| Formula | Symmetry | System | measured | Functional | Remark | Result |
|---|---|---|---|---|---|---|
| B1 Nb2 S2 | R-3m, rhombohedral | - | - | r²SCAN+rVV10 | - | magnetization M 0.0 μB/atom |
| Ag3 O16 S4 | P-1, triclinic | - | - | r²SCAN | - | shear modulus G 11 GPa; Young's modulus 28 GPa |
| Al4 Ga1 N5 | I-4, tetragonal | - | - | DD-r²SCANH with spin-orbit coupling | - | calculated Eg 5.5 eV |
| Cs16Rb8La8H4OF42 | P1 | - | - | r²SCAN | - | ΔHf -3.2 eV atom⁻¹ |
| Na6Zn3Si3Se8S4 | I-42m | - | - | r²SCAN+rVV10 | - | magnetization M 0.0 μB/atom |
| Al2 Cu1 N4 P1 | Pmn2_1, orthorhombic | - | - | a fit to the RPA's screening (on r²SCAN's bands) | - | screening parameter 1.43 Å⁻¹ |
| In2 K1 Sc3 Se6 | Cmcm, orthorhombic | - | - | r²SCAN | - | magnetization M 0.0 μB/atom |
| Br5 H1 Ti3 | Cm, monoclinic | - | - | HSE | - | calculated Eg (direct) 1.41 eV; calculated band gap with SOC 1.13 eV |
| Rh2 Sb2 Sn1 | P6_3/mmc, hexagonal | - | - | r²SCAN+rVV10 | - | atomic volume 21 Å³ per atom |
| InGaN2 | P-4m2 | - | In0.5Ga0.5N (alloy, wurtzite, P63mc): band gap 1.75 eV (film, 295 K, optical absorption) | r²SCAN | - | calculated Eg 0.2 eV |
| β-SO3 | P21/c | (10-3) surface | - | r²SCAN | - | surface energy γ 0.0 J/m2 |
| Ga4 O16 Ti7 | R-3m, rhombohedral | - | - | r²SCAN | the magnetic order is undecided | magnetization M 0.0 μB/atom |
| Hf1 Lu3 O12 V4 | P2_1/m, monoclinic | - | - | r²SCAN+U | the magnetic order is undecided | largest atomic magnetic moment 1.97 μB; volume magnetization μ0M 0.27 T; lowest energy among non-FM spin configurations, referenced to FM -5 meV per magnetic atom |
| Al3 Fe1 Nb1 Sc1(11-1) | Cm, monoclinic | - | - | r²SCAN | - | surface energy γ 1.8 J/m2 |
| Al1 K1 Se1 Te1 | Fmmm, orthorhombic | - | - | r²SCAN+rVV10 | - | shear modulus G 17 GPa; Young's modulus 41 GPa |
| Ge2 Lu2 O7 | P4_12_12, tetragonal | - | - | B3LYP | - | magnetization M 0.0 μB/atom |
| LaBiOS2 | Pmn21 | - | LaBiOS2 (tetragonal layered, CeOBiS2 type, P4/nmm): band gap 1.0 eV (powder, diffuse reflectance) | HSE | - | calculated Eg (direct) 1.31 eV |
| Cl4 Ge7 Se12 | P-4, tetragonal | - | - | r²SCAN+rVV10 | - | shear modulus G 10 GPa; Young's modulus 26 GPa |
| K1 P1 Sn1 | R3m, rhombohedral | - | - | HSE06+D3 | - | atomic volume 28 Å³ per atom |
| B1 Fe4 Sb2 | I4/mcm, tetragonal | - | - | r²SCAN | - | shear modulus G 28 GPa; Young's modulus 75 GPa |
| Al1 Na3 Te3 | P2_1/c, monoclinic | - | - | HSE | - | calculated Eg (direct) 2.99 eV; calculated band gap with SOC 2.75 eV |
| O12 Ru3 Sr2 | I4_1/a, tetragonal | - | - | r²SCAN | with most of the surface rearranged | flatness of the equilibrium crystal shape 1; elongation of the Wulff shape 1.06; ΔEf (5 nm particle) -1.429 eV atom⁻¹ |
| Ca1 Cu4 Sr1 | Imm2, orthorhombic | - | - | GGA-PBEsol | - | ρ 5.62 g/cm³; DOS at the Fermi level 0.38 per eV per atom |
| Mn2Fe(CN)6 | P-31m | neutral Mn vacancy | - | r²SCAN | - | M_tot(with vacancy) − M_tot(pristine) 3 μB |
| Nb1 Tc4 Ti3 | I4/mmm, tetragonal | - | - | r²SCAN | - | ΔHf -0.5 eV atom⁻¹ |
| O2 Rb1 Sc1 | P2_12_12_1, orthorhombic | - | - | r²SCAN | - | shear modulus G 21 GPa; Young's modulus 55 GPa |
| Ge3 Li1 Na2 S5 Se1 | P-1, triclinic | - | - | HSE | - | magnetization M 0.0 μB/atom |
| N2 Sc1 Zr2(01-15) | R-3m, rhombohedral | - | - | r²SCAN+rVV10 | - | surface energy γ 1.6 J/m2 |
| CuAlTa4Te4 | P422 | - | - | r²SCAN+rVV10 | - | ΔHf -0.3 eV atom⁻¹ |
| chalcopyrite AgAlS2 | I-42d | Sn on Al's site | - | the study of a defect in HSE06 (with r²SCAN's lattice and size correction) | - | Sn donor level below the conduction band minimum (HSE06) 1.05 eV; defect acceptor charge transition level (CTL) relative to EV from the HSE06 hybrid functional 2.33 eV; ionisation energy of the defect's deepest level with respect to the nearer band edge (HSE06) 1.05 eV |
| Be1 Ca1 F1 P1 | P4/nmm, tetragonal | - | - | HSE | - | valence-band Nv*K* at the HSE06 level 8.5; HSE06 hole effective mass along the lightest direction 0.36 m₀; minimum vertical separation between the two highest valence bands near the VBM (HSE06) 0.04 eV; assured Nv*K* for holes (HSE06) 6.9; assured hole density-of-states effective mass (HSE06) 1.91 m₀ |
| Cu1 S1 Se1 Tb1(011) | P2_1/c, monoclinic | - | - | r²SCAN | - | surface energy γ 0.7 J/m2 |